| Formula | Space group | Case | Method | Remark | Result | measured |
|---|---|---|---|---|---|---|
| InZnZrHf | I4/mmm | - | r2SCAN+rVV10 | - | density of states within about 0.4 eV of the Fermi level 0.735 states/eV per atom; energy of mixing from Zr2ZnIn and Hf2ZnIn in the P4/mmm structure -2.707 meV/atom | - |
| BeZnS2 | P3m1 | - | DFT (r2SCAN) | - | computed smallest direct gap 3.824 eV | - |
| NbGe2 | Fddd | - | DFT (r2SCAN) | - | resistivity at 300 K 43.6 μΩ cm | NbGe2 (CrSi2 type, P6222): resistivity 67 μΩ cm (298 K) |
| Al2LiKSi2 | P4mm | - | DFT (r2SCAN) | - | density 1.883 g/cm³; mean distance to the nearest neighbour 2.737 Å; lattice constant a 4.065 Å; lattice constant c 8.335 Å | - |
| W2TaSi6 | C222 | - | MACE-MPA-0 (machine-learned potential) | - | formation energy -0.36 eV/atom | - |
| AgScO2 | P63/mmc | - | DFT-PBEsol | - | lattice constant a 3.189 Å; lattice constant c 12.29 Å; density 5.668 g/cm³; mean distance to the nearest neighbour 2.068 Å; shortest distance from O to its first shell of neighbours 2.056 Å; longest distance from O to its first shell of neighbours 2.104 Å | - |
| NiSbO2 | C2221 | +1% uniaxial strain along [100] | DFT-PBEsol | - | volume 13.3 Å³/atom | - |
| Cr3Si | Fm-3m | - | DFT-PBEsol | - | density of states within about 0.2 eV of the Fermi level 0.844 states/eV per atom; mean Fermi velocity 2.956 10⁵ m/s; spin polarisation near the Fermi level -2.39 %; largest spin moment on one atom 0.647 μB | - |
| IrAg7 | Fm-3m | +3% biaxial strain in the (001) plane | DFT (LDA) | - | volume 15.8 Å³/atom | - |
| Ga2Al2NSb3 | Cm | - | PET-OMat-S (machine-learned potential) | - | volume 24.0 Å³/atom | - |
| VW3C4 | Pmm2 | - | PBEsol+DMFT | - | largest lasting moment of a d shell in the paramagnet 0.155 μB; largest instantaneous moment of a d shell 1.744 μB; mass enhancement of the quasiparticles 1.082 | - |
| GaHI | Immm | - | DFT (r2SCAN) | - | hole mass (harmonic mean over directions) 0.407 m_e | - |
| AuRb3KICl2 | Pm | - | DFT (r2SCAN) | - | volume 39.7 Å³/atom | - |
| Sn2SrBaN4 | I-4 | +0.5% uniaxial deformation along [110] | DFT-PBEsol | doubtful | static dielectric constant 17.2 | - |
| AlNiRuTa | F-43m | - | hybrid DFT (HSE06) | doubtful: the average over energy may be far from the value at the Fermi level itself, and can even change the other way | density of states within about 0.2 eV of the Fermi level 0.568 states/eV per atom | - |
| Sr2CaIn3Bi6 | C2/m | - | HISS+SOC | - | density of states within about 0.4 eV of the Fermi level 0.413 states/eV per atom | - |
| hcp Al | - | uniaxial strain ∥ [0001]: +1.6%, transverse dimensions constant | SevenNet-0 (machine-learned potential) | - | energy relative to the unstrained cell 1.142 meV/atom; uniaxial stress, positive in tension 1.345 GPa | - |
| TiSi2C3 | P3m1 | - | LAK | doubtful | electron effective mass 0.73 m_e | - |
| In2AuLaSi | Imm2 | - | MS1 | - | density of states within about 0.2 eV of the Fermi level 0.273 states/eV per atom | - |
| AlYN2 | P3m1 | -1.5% (10-10) biaxial strain | hybrid DFT (HSE06) | - | computed smallest direct gap 3.569 eV | - |
| ferroelectric NaNO2 | - | - | DFT-PBEsol | without LO-TO splitting | highest zone-center phonon 1343 cm-1 | highest zone-centre phonon 1327 cm⁻¹ (powder, Raman) |
| SnZnSb2 | I-42d | -3% uniaxial deformation along [110] | SOGGA | - | lowest optical phonon at the zone centre (negative if imaginary) 36.93 cm⁻¹ | - |
| Sn4Cu | Ccce | - | MACE-MPA-0 (machine-learned potential) | - | volume 24.6 Å³/atom | - |
| BeCN2 | I-4m2 | +4.5% (001) biaxial strain | DD-r2SCANH | - | computed band gap 6.52 eV | - |
| AlBa3O | Pm-3m | - | SevenNet-0 (machine-learned potential) | without LO-TO splitting | highest zone-center phonon 176 cm-1 | - |
| Al5N3As2 | R3m | - | DFT-PBEsol | - | formation energy -0.71 eV/atom | - |
| LuCuS2 | R-3m | - | DFT-PBEsol | - | volume 17.5 Å³/atom | LuCuS2 (Pnma): volume 20.06 Å³/atom (diffraction) |
| AlZnNi4Zr2 | P-3m1 | - | AM05 | - | volume 14.1 Å³/atom | - |
| Ga2CoRh3 | P-3m1 | - | DFT (r2SCAN) | - | density 10.56 g/cm³; mean distance to the nearest neighbour 2.557 Å; lattice constant a 4.215 Å; lattice constant c 5.181 Å; mean distance from the Co site to its 14 nearest neighbours 2.741 Å | - |
| InTa | P213 | - | r2SCAN+SOC | - | volume 20.0 Å³/atom | - |
| WMnB4 | Immm | - | AM05+SOC | - | magnetic moment 0.48 μB/atom | - |
| Pt3PdZr4Ge4 | P-43m | - | DFT-PBEsol | - | lowest optical phonon at the zone centre (negative if imaginary) 100.7 cm⁻¹; birefringence (extraordinary less ordinary index) 0.000 | - |